Task: estimate the r²SCAN result for ordered Sr0.375Ca0.625 (space group #65).
Answer: N(E) within ~0.4 eV of EF 1.125 states/eV per atom

Task: estimate the HSE result for a neutral Ag-on-In antisite in AgInBi (space group #216) (pure-element reservoirs, 24-atom supercell) (remark: doubtful: it includes the strain energy of another functional's geometry).
Answer: formation energy 0.13 eV

Q: What does HSE give for the Ge3Se4(1 1 0) surface (space group #12) (film 10.7 angstroms in thickness) (remark: doubtful: it includes the strain energy of another functional's geometry)?
A: The surface energy γ is 0.04 J m-2.

Q: What does HSE give for Ni6Cu3Sn2Sb (space group #164)?
A: The N(E) within ~0.4 eV of EF is 0.363 states/eV per atom.

Q: What does GGA-PBEsol give for H6Cu3ZnO6Cl2 (space group #164)?
A: The maximum atom-resolved spin moment is 0.632 μ_B.

Q: What does GGA-PBEsol give for CsFeF4 (space group #57) (remark: not the ground state)?
A: The maximum atom-resolved spin moment is 4.005 μ_B.

Task: estimate the HSE result for Si substituting for In in Hf3InN (space group Cmcm) (1 in 6).
Answer: N(E) within ~0.4 eV of EF 0.368 states/eV per atom

Task: estimate the GLLB-SC result for an atomically thin sheet of Zr3S2Se4 (space group #12) (3-layer) (remark: doubtful).
Answer: CBM effective mass 0.47 m0

Task: estimate the HISS result for Ta replacing Nb (next to 2 Mo, 4 Nb and 2 W) in Nb2WMo4 (space group #42) (12.5% Ta doping).
Answer: N(E) within ~0.4 eV of EF 0.419 states/eV per atom

Q: What does vdW-DF-cx give for a sheet of TiS3 (space group Cmcm) (3 layers)?
A: The IP is 5.35 eV.

Task: estimate the SevenNet-0 (machine-learned potential) result for Sr2AsBr (space group #141).
Answer: elastic stiffness constant C44 11.43 GPa, Γ-point frequency of the computational cell's topmost phonon branch 164.9 cm^-1, Poisson's ratio from the Hill-averaged bulk and shear moduli 0.325, longitudinal sound velocity vl (polycrystalline) 3.812 km/s, shear sound speed (polycrystalline) 1.942 km/s and θD^el 201.9 K

Task: estimate the v2-sregTM result for Ag replacing Ir in Ba6IrPt2 (space group #148) (substituted fraction x = 1/4).
Answer: N(E) within ~0.4 eV of EF 0.701 states/eV per atom

Q: What does r²SCAN give for a neutral Hf vacancy defect in HfPtNi4 (space group #216) (simulation box of 24 atoms)?
A: The average displacement of first-nearest-neighbor atoms away from the defect site is -0.009 Å and the largest displacement magnitude among host-lattice atoms is 0.016 Å.

Task: estimate the DFT-LDA result for the BaSr4Ca8(1 0 0) surface (space group #12) (film 12.6 angstroms in thickness).
Answer: electron work function 1.42 eV

Task: estimate the r²SCAN result for Se replacing Te in Pt2Bi3Te (space group #147) (substituted fraction x = 1/6).
Answer: ΔE_sub 0.07 eV

Q: What does HSE give for Au substituting for In (site 2 of 2) in ε-InSe (space group P-6m2) (1 in 16)?
A: The theoretical widest gap in the density of states around EF is 0.484 eV and the theoretical ε(lowest unoccupied) − ε(highest occupied) is 0.426 eV.
As measured, undoped InSe (P-6m2) has a band gap of 1.31 eV (4 K, near-band-edge photoluminescence peak).

Q: What does r²SCAN give for Ta3Mn3Co3AlGa2 (space group #44)?
A: The average distance between Al and its 8 nearest neighbours is 2.543 Å.

Q: What does r2SCAN+SOC give for ScGe2 (space group Cmcm) (remark: doubtful: it includes the strain energy of another functional's geometry)?
A: The ΔEf is -0.59 eV/atom.

Task: estimate the rev-vdW-DF2 result for the Pb4SnSSe4(11-20) surface (space group #160) (film 4.3 angstroms in thickness) (remark: doubtful: it includes the strain energy of another functional's geometry).
Answer: surface energy γ 0.36 J m-2

Q: What does r2SCAN+D3(BJ)-ATM give for a neutral Cs vacancy defect (9-fold site) in Cs3IrF6 (space group #12) (simulation box of 30 atoms)?
A: The net spin magnetic moment per cell is 1 μ_B.

Task: estimate the DFT-LDA result for Ru substituting for Ir in D019 WIr3 (space group P63/mmc) (1 in 18) (remark: doubtful: it includes the strain energy of another functional's geometry).
Answer: ΔE_sub 0.00 eV

Task: estimate the r²SCAN result for a neutral Sr-on-Mg antisite (next to 8 Mg, 2 Sr and 2 Zn) in SrMg4Zn (space group #51) (simulation box of 24 atoms).
Answer: N(E) within ~0.4 eV of EF 0.467 states/eV per atom

Task: estimate the HSE result for Rb2Ag4S3 (space group C2/m).
Answer: theoretical widest gap in the density of states around EF 1.012 eV and theoretical ε(lowest unoccupied) − ε(highest occupied) 1.012 eV

Task: estimate the GGA-PBEsol result for V8Co3Pd9 (space group #8) (remark: doubtful).
Answer: volume 13.2 A^3/atom